Calculated properties

r2SCAN meta-GGA gives titanium monoxide (P-62m, No. 189) a length of lattice vector a of 4.978 angstrom, a lattice parameter c of 2.868 angstrom, a density ρ of 5.170 g/cm³ and a ⟨dNN⟩ of 2.008 angstrom. Measurements on it find a = 4.994, c = 2.877 Å (single crystal, X-ray diffraction). Measurements on TiO (NaCl type, Fm-3m) find a density of 4.93 g/cm³ (vacancies on both sublattices).
PET-MAD-S 1.6 (machine-learned potential) predicts that NaAgYInI6 (R3, No. 146) ((0001) in-plane biaxial strain of -2%) has a lowest q = 0 optical phonon frequency ν_opt (minus sign if imaginary) of 28.80 cm^-1.
vdW-DF-cx predicts that SrCa2LaNi (P4/mmm) (-0.75% biaxial strain in the (100) plane) has a volume per atom of 34.5 Å³/atom.
HSE06 hybrid DFT gives ZnPbAsSb (Cc, No. 9) a volume per atom of 29.8 Å³/atom.